Computed values

compound; space group; case; functional; remark; result; observed
chalcopyrite CdGeAs₂; -; (110) facet, 6.3 Å thick film; PBEsol+D3(BJ); -; electron affinity 4.62 eV; -
ordered Zr₀.₅Ti₀.₅Si; Pmc2₁, No. 26; -; GGA-PBEsol; doubtful: it includes the strain energy of another functional's geometry; energy of formation -0.89 eV/atom; -
H₄PF; P6₃mc, No. 186; neutral H-site vacancy (VH) (next to 1 P), 36-atom cell, chemical potentials of the pure elements; SevenNet-l3i5 (machine-learned potential); -; defect formation energy 0.95 eV; -
WNb₄CN₄; P3m1, No. 156; substitutional S impurity at the N site (SN) (site 2 of 4), 1 in every 16 substituted; GGA-PBE; -; density of states within about 0.4 eV of the Fermi level 0.255 states/eV per atom; -
TiZr₂C₃; Immm, No. 71; -; GGA-PBE; -; energy of formation -0.85 eV/atom; -
AgAuLa₂Sb₄; P4̄m2, No. 115; -; GGA-PBEsol; -; density of states within about 0.4 eV of the Fermi level 0.288 states/eV per atom; -
alpha-MoHg₂O₄; -; two-dimensional structure, 1 ML; rev-vdW-DF2; -; cleavage energy 0.53 J/m2; -
LiOH; P4/nmm, No. 129; two-dimensional structure, 2-layer slab; rev-vdW-DF2; -; electron affinity 1.53 eV; -
Heusler AlMn₂V; -; (110) facet, 4.1 Å thick film; r²SCAN; doubtful: it includes the strain energy of another functional's geometry; surface energy 2.07 J/m2; -
Sn₂KCl₅; Fmmm, No. 69; neutral interstitial Li atom (Liᵢ), 32 atoms/cell; GGA-PBE; doubtful; net spin moment of the cell 1 μB; -
CoNiB2; Pmc21; -; PET-OMat-S (machine-learned potential); -; energy of formation -0.30 eV/atom; -
ordered In₀.₅Ga₀.₅N; -; slab cut parallel to the (010) plane, ~12 Å thick, indexed on the ordered crystal's axes, outermost In replaced by Y; HSE06@PBE; -; theoretical smallest direct gap 1.656 eV; -
cubic GaP; -; (110) facet, 5.8 Å thick film; LAK; -; electron affinity 4.80 eV; electron affinity 3.74 eV ((110) face, photoemission ionisation energy less the band gap)
ZrNbN₂; P6̄m2, No. 187; (112̄0) facet, 9.1 Å thick film; GGA-PBEsol; -; density of states within about 0.2 eV of the Fermi level 0.556 states/eV per atom; -
Fe₂CdSr₂BaO₆; Cm, No. 8; -; GGA-PBE; -; theoretical band gap 0.00 eV; -
anatase TiO2; I41/amd; -; GGA-PBEsol; -; volume 11.3 Å³/atom; volume 11.37 Å³/atom (298 K, diffraction)
ordered Sn₀.₅Ge₀.₂₅Si₀.₂₅; P3m1, No. 156; substitutional Ga impurity at the Si site (GaSi) (next to 1 Si and 3 Sn), 12.5% Ga substitution; GGA-PBEsol; -; "lattice constant a 4.246 Å; lattice constant c 14.21 Å; mean distance from the doped site to its 4 nearest neighbours 2.542 Å; change in volume per atom 0.284 %"; -
chalcopyrite GaAgS₂; I4̄2d, No. 122; -; PET-OMat-S+D3(BJ) (machine-learned potential); -; volume 21.2 Å³/atom; volume 21.30 Å³/atom (diffraction)
CoRh; P6̄m2, No. 187; (112̄0) facet, 5.3 Å thick film; GGA-PBE; -; "density of states within about 0.2 eV of the Fermi level 1.320 states/eV per atom; spin polarisation near the Fermi level -54.31 %; largest spin moment on one atom 2.080 μB"; -
Ta₂HfGe₂Si₄; C222, No. 21; (001) facet, 6.7 Å thick film; GGA-PBEsol; -; density of states within about 0.2 eV of the Fermi level 0.870 states/eV per atom; -
GeSi₂N₄; P2₁/m, No. 11; (010) facet, 4.4 Å thick film; PET-MAD-S 1.6 (machine-learned potential); -; surface energy 2.84 J/m2; -
InYB₂N₄; Cm, No. 8; (010) facet, 5.8 Å thick film; GGA-PBEsol; -; electron affinity 3.43 eV; -
zinc-blende AlP; F-43m; (110) surface, 7.7 Å film; SCAN; -; ionization energy 6.08 eV; -
MoSSe; P6̄m2, No. 187; neutral Mo-site vacancy (VMo) (next to 6 S), 24 atoms/cell; PBE+D3(BJ); doubtful: the moment doesn't fit the electron count, so bands are partly filled on this k-mesh; "net spin moment of the cell 1.807 μB; largest spin moment on one atom 0.259 μB"; -